Crystal, Space group, System, observed, Functional, Remark, CBM depth below vacuum [eV]
(0001)-oriented hexagonal Y2O3 surface, P-3m1, 5.8 Å thick, Y2O3 (Ia-3): electron affinity 1.84 eV, PBEsol, -, 2.51
β-InSe, -, "2D slab, 2L", "InSe (layered, R3m): electron affinity 4.45 eV (few layers)", r²SCANh+D4, -, 4.22
BN, P-6m2, "2D slab, 1 ML", "BN (cubic, F-43m): electron affinity -0.3 eV", LDA, -, 1.53
(110)-oriented B1 SrS surface, -, 12.7 Å thick, -, PBE, -, 1.94
(010)-oriented Cd3SSe2 surface, Imm2, 19.1 Å thick, -, PBEsol, -, 4.73
Sn2SSe, -, sheet, -, HSE06, doubtful, 3.04
(110)-oriented cubic InN surface, -, 10.6 Å thick, InN (P63mc): electron affinity 5.8 eV (approximate value), PBE, -, 4.73
(010)-oriented RbAgHfTe3 surface, P2_1/m, 8.3 Å thick, -, PBE, -, 3.43
ZrGeO4, -, "thin film exposing the (001) face, ~10 Å thick", -, AM05, -, 3.52
(001)-oriented LiAgF4 surface, P2_1/c, 8.1 Å thick, -, HSE06@PBE, -, 7.35
BiSb3Te2Se4, -, 2D slab, -, PBE, doubtful, 4.89
(001)-oriented RuIn3 surface, P4_2/mnm, 3.6 Å thick, -, PBE, -, 4.03
SiH, P-3m1, "sheet, 2 layers", -, rev-vdW-DF2, -, 3.20
(11-20)-oriented delafossite CuInO2 surface, -, 10.1 Å thick, -, PW91, -, 4.47
ordered Mo0.5W0.5S2, -, 2D slab, -, r²SCAN, -, 4.26
low quartz (SiO2), -, "(0001) facet, 5.5 Å thick", "SiO2 (amorphous): electron affinity 0.9 eV (300 K, approximate)", PBE, -, 4.58
ZrTiP2Cl2, -, "Ga substituting for Ti in a sheet, 1 in 6", -, r²SCAN+D3(BJ), doubtful, 6.02
(11-20)-oriented GaAlNAs surface, P3m1, 5.3 Å thick, -, r²SCAN, -, 3.97
Ga6Se3Te2S, -, 2D slab, -, PBEsol, doubtful, 3.86
(010)-oriented GeSi2N4 surface, P2_1/m, 5.9 Å thick, -, PBEsol, -, 4.64
(010)-oriented TiNbO4 surface, Pnc2, 9.3 Å thick, -, PBEsol, -, 4.61
(100)-oriented Li2GeO3 surface, Cmc2_1, 9.7 Å thick, -, r²SCAN, -, 1.94
baddeleyite-type TiO2, P21/c, "(001) surface, 9.9 Å film", TiO2 (phase not stated): electron affinity 3.9 eV, PBEsol, "doubtful: the cells may differ in a second way, such as a distortion that only some of them made, so their differences needn't come from the stated change", 4.95
Bi2Te3, R-3m, "sheet, 1 layer", Bi2Te3 (R-3m): electron affinity 5.2 eV, LDA, -, 4.58